Simulation summary

Formula & Symmetry & Case & Functional & Remark & Result & lab value \\
\hline
tetragonal As3In4N & P-4m2, #115 & carbon incorporated on the nitrogen sublattice (C_{N}), 1 out of 4 & rev-vdW-DF2 & - & calculated HOMO-LUMO energy gap ΔEHL 0.000 eV & - \\
trigonal Rh-Ni compound Rh7Ni2 & P-31m, #162 & (10-10) surface, film thickness 7.9 Å & MACE-MPA-0 (machine-learned potential) & - & surface energy per unit area 2.23 J m⁻² & - \\
RuCoCu & - & (10-10) film, about 9 Å thick, with Pt for the outermost Cu & HSE06 hybrid DFT & - & magnetization M 1.03 μB per atom & - \\
trigonal Pd-Ni-Au-In compound PdNiAuIn2 & P3m1, #156 & neutral antisite gold on the nickel sublattice (Au_{Ni}) (next to 1 Au, 7 In and 3 Ni), 30-atom simulation cell & HSE12 & - & average DOS within approximately ±0.4 eV of the Fermi level 0.315 states/eV per atom & - \\
Hf2CN & I41/amd & O substituting for N, 1 in 8 & r2SCAN meta-GGA & - & substitution energy E_sub -1.42 eV & - \\
MgIr4Zn2Ga & P4/mmm & Ge substituting for Ga, 1 in 4 & PET-MAD-S 1.6 (machine-learned potential) & - & substitution energy E_sub 0.13 eV & - \\
monoclinic indium gallium aluminum nitride In3GaAl2N6 & C2, #5 & (100) surface, film thickness 14.9 Å & HSE06 hybrid DFT & - & surface energy per unit area 1.83 J m⁻² & - \\
triclinic FeMgO5P & P1, #1 & neutral hydrogen interstitial defect (H_{i}), 32-atom simulation cell & optB88-vdW & doubtful & net spin magnetization integrated over the cell 0.172 μB; largest on-site spin moment 3.712 μB & - \\
CuO & Fm-3m & - & DFT (PBEsol) & - & V/N 9.1 A^3/atom & CuO (C2/c): volume 10.13 Å³/atom (diffraction) \\
ThCo & - & (001) film, about 8 Å thick, with Ir for the outermost Co & DFT (PBEsol) & - & E_vac − EF 3.65 eV & - \\
tetragonal calcium platinum palladium germanide Ca2Pt3PdGe4 & P-4m2, #115 & - & rev-vdW-DF2 & - & average DOS within approximately ±0.4 eV of the Fermi level 0.476 states/eV per atom & - \\
tetragonal Ti-In-Al compound Ti9InAl2 & P4/mmm, #123 & neutral titanium vacancy (V_{Ti}) (site 2 of 4), 24-atom simulation cell & DFT (PBEsol) & - & average DOS within approximately ±0.4 eV of the Fermi level 1.226 states/eV per atom & - \\
rhombohedral chromium sulfide CrS2 & R3m, #160 & two-dimensional structure, 2-layer slab & LAK & - & calculated energy gap 0.67 eV & - \\
hexagonal hafnium vanadium phosphide HfV6P4 & P-6m2, #187 & neutral phosphorus vacancy (Vac_{P}) (9-fold site), 33-atom cell, chemical potentials of the pure elements & HSE06 hybrid DFT & doubtful: it includes the strain energy of another functional's geometry & defect formation energy 3.94 eV & - \\
trigonal sodium strontium gallium fluoride NaSrGaF6 & P312, #149 & neutral fluorine vacancy (V_{F}), 27-atom cell, chemical potentials of the pure elements & r2SCAN+D4 & - & defect formation energy 6.18 eV & - \\
hexagonal Ca-Cu-Bi compound CaCuBi & P63mc, #186 & (10-10) surface, film thickness 8.0 Å & DFT (PBEsol) & - & average DOS within approximately ±0.2 eV of the Fermi level 0.100 states/eV per atom & - \\
Nb4V2Mo3 & P-3m1 & (0001) surface, 16.3 Å film & DFT (PBEsol) & - & surface energy per unit area 3.17 J m⁻² & - \\
rhombohedral Zn-Al-Ga compound Zn3Al4Ga & R-3m, #166 & - & HSE06 hybrid DFT & - & ΔHf 0.03 eV per atom & - \\
monoclinic Al3As5Ga3Sb & Pm, #6 & - & HSE06 hybrid DFT & - & calculated width of the largest electronic gap close to EF 1.096 eV; calculated HOMO-LUMO energy gap ΔEHL 1.096 eV & - \\
cubic Pd-Au-In compound PdAuIn2 & Fm-3m, #225 & (110) surface, film thickness 11.7 Å & MACE-MPA-0 (machine-learned potential) & - & surface energy per unit area 0.41 J m⁻² & - \\
orthorhombic Ti-Co-Pt-Cu compound TiCoPtCu & Pmmm, #47 & - & optB88-vdW & - & average DOS within approximately ±0.4 eV of the Fermi level 0.431 states/eV per atom & - \\
hexagonal calcium manganese gallium germanide Ca3MnGa3Ge2 & P-62m, #189 & (10-10) surface, film thickness 6.0 Å & HISS & - & calculated energy gap 0.00 eV & - \\
cubic strontium calcium silicide SrCaSi & F-43m, #216 & (110) surface, film thickness 7.8 Å & MS-PBEl & - & calculated min. direct gap 0.436 eV & - \\
cubic molybdenum cobalt gallium sulfide Mo4CoGaS8 & F-43m, #216 & - & r2SCAN meta-GGA & - & ΔHf -0.84 eV per atom & - \\
Fr3Bi & Fm-3m & Ge substituting for Bi, 1 in 8 & DFT (PBEsol) & - & average DOS within approximately ±0.4 eV of the Fermi level 0.487 states/eV per atom & - \\
orthorhombic copper tin sulfide Cu2SnS3 & Imm2, #44 & (010) surface, film thickness 11.4 Å & DFT-LDA & doubtful: it includes the strain energy of another functional's geometry & surface energy per unit area 0.47 J m⁻² & - \\
RbHgSbSe3 & P21/c & - & HSE06 hybrid DFT & - & V/N 33.2 A^3/atom & volume 30.79 Å³/atom (diffraction) \\
BaMgAg2In & I-4m2 & - & DFT (PBEsol) & - & average DOS within approximately ±0.2 eV of the Fermi level 0.566 states/eV per atom & - \\
tetragonal CoGeLaN & P4/nmm, #129 & - & v2-sregTM & - & average DOS within approximately ±0.2 eV of the Fermi level 0.487 states/eV per atom & - \\
monoclinic ClLaO2Pb & P21/m, #11 & - & HSE12 & - & calculated min. direct gap 4.712 eV & - \\
trigonal Al3As2InN2 & P3m1, #156 & (11-20) surface, film thickness 9.1 Å & DFT-LDA & doubtful: it includes the strain energy of another functional's geometry & surface energy per unit area 0.45 J m⁻² & - \\
monoclinic lead cadmium selenide Pb5CdSe6 & C2/m, #12 & (010) surface, film thickness 12.8 Å & BLYP & - & electron affinity (EA) 3.32 eV & - \\